Calculated properties

We ran hybrid DFT (HSE06) on ordered TiGa$_{0.5}$Al$_{1.5}$ (R$\bar{3}$m, #166) and found that its computed bandgap is 0.00 eV.
When ZrPbO$_3$ (Imma, #74) is calculated with HISS, the computed bandgap is 3.65 eV.
We ran hybrid DFT (HSE06) on ordered CuS$_{0.5}$Te$_{0.5}$ (R3m, #160) (remark: doubtful: it relaxed to a cell whose proportions differ from the given one's by over 8%) and found that its computed bandgap is 0.00 eV.
When Ir$_2$SrP$_2$ (P3$_2$21, #154) is calculated with DFT (r2SCAN), the computed bandgap is 0.38 eV.
When SrB2S4 (Cccm) is calculated with mBJ, the computed bandgap is 3.71 eV.
We ran PBEsol+D3 on Ga$_2$SiSe (I$\bar{4}$2d, #122) (+0.5% (100) biaxial strain) and found that its computed bandgap is 1.01 eV.
When Sn$_2$AuInCu$_2$ (P$\bar{4}$m2, #115) is calculated with HISS, the computed bandgap is 0.00 eV.
We ran hybrid DFT (HSE06) on LaCN$_2$Br (P2$_1$/m, #11) and found that its computed bandgap is 4.58 eV.
When Lu2Si2O7 (C2/m) is measured, the optical gap is 7.15 eV (10 K, exciton peak in synchrotron VUV luminescence excitation). We ran rev-vdW-DF2 on Lu$_2$Si$_2$O$_7$ (C2/m, #12) and found that its computed bandgap is 4.59 eV.
When TaAlSi (P3212) is calculated with hybrid DFT (HSE06), the computed bandgap is 0.00 eV.
As measured, unstrained IrNb3 (Pm-3n) has a band gap of 0 eV (a metal, no gap). When IrNb$_3$ (Pm$\bar{3}$n, #223) (+0.5% (001) biaxial strain) is calculated with hybrid DFT (HSE06), the computed bandgap is 0.00 eV.
When ordered Mg$_{0.4}$Cd$_{0.4}$Zn$_{0.2}$Te (I$\bar{4}$m2, #119) is calculated with hybrid DFT (HSE06), the computed bandgap is 2.17 eV.
When Ga$_2$Si$_2$O$_7$ (C2/m, #12) is calculated with hybrid DFT (HSE06), the computed bandgap is 5.74 eV.
We ran PBEsol+SOC on Fe$_3$As$_2$ (P$\bar{3}$m1, #164) (in the unit cell of Ru$_3$As$_2$) (remark: doubtful) and found that its computed bandgap is 0.00 eV.
We ran DD-RSH-CAM on PtTiSi (F$\bar{4}$3m, #216) (+1% (001) biaxial strain, out-of-plane dimension fixed) and found that its computed bandgap is 1.42 eV.
When NbW$_2$VSi$_4$ (Pmm2, #25) is calculated with MS1, the computed bandgap is 0.00 eV.